- BeNH (P4/nmm): r²SCAN ρ 1.81 g cm⁻³, cohesive energy per atom 4.52 eV per atom
- LaOsC (P4/mmm), without spin polarization: r2SCAN+rVV10 ΔH$_f$ -0.1 eV per atom
- CoMnO2 (P3m1): r2SCAN+U ρ 4.81 g cm⁻³, decomposition energy ΔE$_d$ (compound minus competing phases) 18 meV atom⁻¹
- LiBaScF6 (F-43m): r²SCAN total (electronic + ionic) dielectric constant 10
- CsSb$_4$F$_{13}$ (C2): r²SCAN magnetization M 0.0 μB per atom
- KSnP (P63mc): the Wannier-Mott model (on r2SCAN's masses and permittivity) effective Bohr radius of the Mott-Wannier exciton 37.5 Å, Wannier-Mott exciton binding energy 0.025 eV
- RbAl3P6O20 (C2221): r2SCAN, at 300 K with vibrations vibrationally corrected r²SCAN volume at room temperature 12.92 Å³ per atom [lab value: volume 12.64 Å³/atom (diffraction)]
- RhIrO$_4$ (P2/c): r2SCAN, from the optical spectrum conduction-electron plasma energy 1.60 eV
- Bi$_2$AlSe$_4$Br (C2/m): r2SCAN+D4 magnetization M 0.0 μB per atom
- SbOCl (Pnma): r2SCAN+D4 ρ 4.10 g cm⁻³ [lab value: SbOCl (P21/c): density 4.36 g/cm³ (single crystal, X-ray density from cell, X-ray diffraction)]
- NiBi6Br (Cm): r²SCAN smallest principal plasma frequency 0.73 eV, largest principal value of the plasma frequency tensor 3.53 eV, root-mean-square Fermi speed ⟨v_F²⟩^(1/2) 4.62 10⁵ m/s, resistivity–mean free path product 50.9 10⁻¹⁶ Ω m², ρ$_{0λ}$ along the optimal transport axis 18.9 10⁻¹⁶ Ω m², resistivity–mean free path product along the least favorable axis 371.8 10⁻¹⁶ Ω m²
- KLaTe$_2$ (I4$_1$/amd): r2SCAN+rVV10 ρ 4.83 g cm⁻³, cohesive energy per atom 4.22 eV per atom
- ZrAu2Zn (P4/mmm): r²SCAN theoretical E$_g$ 0.0 eV
- RaGaGeH (P3m1): r²SCAN ΔH$_f$ -0.5 eV per atom
- cubic CsGeBr3 (Pm-3m): HSE06 theoretical E$_g$ 1.0 eV
- CsF (P6$_3$/mmc): r²SCAN ΔH$_f$ -2.8 eV per atom [lab value: CsF (cubic, Fm-3m): formation enthalpy -553.5 kJ/mol (298 K)]
- I-Cu$_2$WS$_4$ (I-42m): HSE06 with spin-orbit coupling theoretical E$_g$ 2.3 eV [lab value: optical gap 2.1 eV (roughly, at an unstated temperature, by diffuse reflectance, on a powder)]
- Mg$_2$PdGa (P6$_3$/mmc): PBEsol ρ 5.26 g cm⁻³, electronic density of states at the Fermi level N(E$_F$) 0.29 per eV per atom
- HgAsS$_3$ (P-1), start: r²SCAN: G0W0 from r2SCAN smallest vertical quasi-particle gap at the G₀W₀ level with an r²SCAN reference 2.75 eV, minimum direct gap minus fundamental gap from G0W0 on top of r2SCAN 0.38 eV
- NaTlO2 (R-3m): r²SCAN magnetization M 0.0 μB per atom
- ThBC (C2/m): r2SCAN+rVV10 ρ 9.34 g cm⁻³, decomposition energy ΔE$_d$ (compound minus competing phases) 6 meV atom⁻¹, cohesive energy per atom 7.37 eV per atom, electronic density of states at the Fermi level N(E$_F$) 0.36 per eV per atom [lab value: ThBC (P4122): density 9.47 g/cm³ (from unit cell)]
- LuScRh$_2$ (Fm-3m): r²SCAN room-temperature resistivity 4 μΩ-cm
- Nb$_2$MoOs (Fm-3m): PBEsol room-temperature resistivity 10 μΩ-cm
- KSnGeH (P3m1), temperature: 300, bands: hse06, carriers: electrons, doping: 19: derived from HSE06 and from r2SCAN's bands fitted to HSE06's (with spin-orbit coupling) theoretical band gap including spin-orbit coupling 0.85 eV